First-principles data

* FeSi2 in Cmce, -3% biaxial strain in the (010) plane: GLLB-SC direction-averaged hole mass m_h (harmonic mean) 0.276 m_0 [experiment: unstrained FeSi2 (Cmce): hole mass = 0.9 m_e (multi-band fit to Udono's measured conductivity)]
* Ga4SiC4 in P6_3mc, biaxially strained by -0.75% in the (0001) plane: r²SCAN direction-averaged hole mass m_h (harmonic mean) 0.479 m_0, average in-plane normal stress (+ tensile, − compressive) -3.544 GPa
* C5H10N2O7P2 in P-1: HSE06+D3 (remark: doubtful) direction-averaged hole mass m_h (harmonic mean) 4.116 m_0
* LiZrIrSi in F-43m: LDA (VWN) direction-averaged hole mass m_h (harmonic mean) 0.667 m_0
* silicon(IV) oxide in P6_222: GGA-PBEsol (remark: doubtful) direction-averaged hole mass m_h (harmonic mean) 2.807 m_0
* NaLiScSbS4 in P2/m: revTPSS direction-averaged hole mass m_h (harmonic mean) 0.318 m_0
* C6H8Cl2N2Pt in P2/c: r2SCAN+rVV10 (remark: doubtful) direction-averaged hole mass m_h (harmonic mean) 0.675 m_0
* GeH3Cl in Cmc21, at 2 GPa: r2SCAN+D3(BJ) (remark: doubtful) direction-averaged hole mass m_h (harmonic mean) 1.101 m_0
* Rb3NaAu2P2 in Pm: GGA-PBEsol (remark: doubtful) direction-averaged hole mass m_h (harmonic mean) 1.425 m_0
* XeC2O4F2 in C2/m, at 3 GPa: r2SCAN+D3(BJ) (remark: doubtful) direction-averaged hole mass m_h (harmonic mean) 3.214 m_0
* Mo4Te7Se in Cm: r²SCAN direction-averaged hole mass m_h (harmonic mean) 1.579 m_0
* PTeF3 in Pmn21, at 8 GPa: AK13 direction-averaged hole mass m_h (harmonic mean) 0.924 m_0
* ZnGa2SnO6 in R3, +1% [11-20] uniaxial strain: GGA-PBEsol direction-averaged hole mass m_h (harmonic mean) 1.903 m_0, E_strain 0.690 meV/atom, stress along the uniaxial loading direction (positive for tension) 2.255 GPa
* KRb3Li4Te4 in I4mm, biaxially strained by -0.5% in the (001) plane: HSE (remark: doubtful) direction-averaged hole mass m_h (harmonic mean) 0.780 m_0
* Li2BaGeO4 in I-42m: HLE16 (remark: doubtful) direction-averaged hole mass m_h (harmonic mean) 1.614 m_0
* Pb2Ti4O9F2 in C2/m, +2% equibiaxial strain in (010), other strain components zero: optB88-vdW (remark: doubtful) direction-averaged hole mass m_h (harmonic mean) 3.184 m_0